First-principles data

According to DFT (PBEsol), Ge3Si5 (Pmm2) has a density of 3.548 g/cm³, a mean distance to the nearest neighbour of 2.375 Å, a lattice constant a of 3.898 Å, a lattice constant b of 3.901 Å, a lattice constant c of 11.03 Å and a mean distance from the Ge site to its 4 nearest neighbours of 2.408 Å.
According to DFT (PBE), the Ti-Nb-Co compound TiNbCo4 (F-43m) has a density of 8.401 g/cm³, a mean distance to the nearest neighbour of 2.488 Å, a lattice constant a of 6.677 Å and a mean distance from the Nb site to its 16 nearest neighbours of 2.800 Å.
According to DFT (PBEsol), Hf3Ge3N8 (R3) has a density of 8.349 g/cm³, a mean distance to the nearest neighbour of 1.891 Å, a lattice constant a of 9.358 Å, a lattice constant c of 6.809 Å and a mean distance from the Hf site to its 4 nearest neighbours of 2.093 Å.
At the MACE-MPA-0 (machine-learned potential) level, delta-Ga3Ni5 shows a formation energy of -0.37 eV/atom.
At the DFT (r2SCAN) level, alpha-MoSi2 (I4/mmm) shows a density of states within about 0.2 eV of the Fermi level of 0.073 states/eV per atom.
According to DFT (PBEsol), a 2D slab of gallium nitride (GaN) has a hole mass (harmonic mean over directions) of 1.211 m_e.
According to DFT (PBEsol), L12 Pt3Sn has a volume of 16.5 Å³/atom. Measurements on Pt3Sn (Pm-3m) find a volume of 16.00 Å³/atom (diffraction).
According to PBE+rVV10L, GaGe2SbTe5 (P3m1) (+1.5% biaxial strain in the (0001) plane, other dimensions held) has a density of states within about 0.2 eV of the Fermi level of 0.316 states/eV per atom.
At the SevenNet-0+D3(BJ) (machine-learned potential) level, scandium yttrium oxide (ScYO3) (C2/m) shows a volume of 13.6 Å³/atom.
At the rev-vdW-DF2 level, CoGe2Ni3Si2 (Pm) (remark: doubtful: it includes the strain energy of another functional's geometry) shows a formation energy of -0.41 eV/atom.
At the PBE+U level, Mg2NiO7Si2 (P-421m) shows a volume of 11.9 Å³/atom.
At the DFT (PBE) level, GeSc2Se2Te2 (Pmm2) (+1.5% biaxial strain in the (010) plane) (remark: doubtful: the gap is so narrow that the bands may be crossed or inverted) shows a calculated smallest direct gap of 0.456 eV.
According to CHGNet 0.3.0 (machine-learned potential), scandium gallium oxide (Sc3GaO6) (R3) has a volume of 12.2 Å³/atom.
At the DFT (PBE) level, cadmium vanadium nitride (CdVN2) (R-3m) (on the lattice of MnVN2) (remark: doubtful) shows a density of states within about 0.2 eV of the Fermi level of 0.235 states/eV per atom and a spin polarisation near the Fermi level of 79.36 %.
At the DFT (PBE) level, lithium bismuth niobium oxide (Li2BiNbO6) (R-3) shows an elastic Debye temperature of 517.3 K.
At the LDA (VWN) level, NbTa3 (P4/mmm) (on the lattice of NbMo3) shows a density of states within about 0.2 eV of the Fermi level of 1.187 states/eV per atom and a mean Fermi velocity of 5.894 10⁵ m/s.
At the DFT (r2SCAN) level, ordered Hf0.5Ti0.5O2 (Pmmm) (-3.6% uniaxial strain along [100]) (remark: doubtful) shows an energy relative to the unstrained cell of 19.97 meV/atom.
At the TPSS level, IrO2 (P42/mnm) (remark: doubtful: it includes the strain energy of another functional's geometry) shows a formation energy of -0.75 eV/atom. Measurements on IrO2 (P42/mnm) find a formation enthalpy of -58 kcal/mol (298 K).
According to PET-MAD-S 1.6 (machine-learned potential), CsF6NaRbSc (P4/nmm) has a transverse speed of sound in a polycrystal of 2.416 km/s and an elastic Debye temperature of 314.9 K.
According to DFT (PBE), MgZnO2 (P3m1) (-1% biaxial strain in the (0001) plane) has an energy relative to the unstrained cell of 1.681 meV/atom and a mean in-plane stress, positive in tension of -2.077 GPa.
According to SevenNet-l3i5 (machine-learned potential), KLiH2O2 (Amm2) has a volume of 12.7 Å³/atom.
At the DFT (PBE) level, Ge2SbScTe5 (P3m1) shows an electron effective mass of 0.25 m_e.
At the CHGNet 0.3.0 (machine-learned potential) level, magnesium sulfide (MgS) (P63mc) (remark: without LO-TO splitting) shows a highest zone-center phonon of 277 cm-1. In experiments on MgS (Fm-3m), the highest zone-centre phonon is 240 cm⁻¹ (infrared spectroscopy).
According to PET-MAD-S 1.6 (machine-learned potential), CHf3N5Nb3 (P2/m) has a bulk modulus of 232 GPa.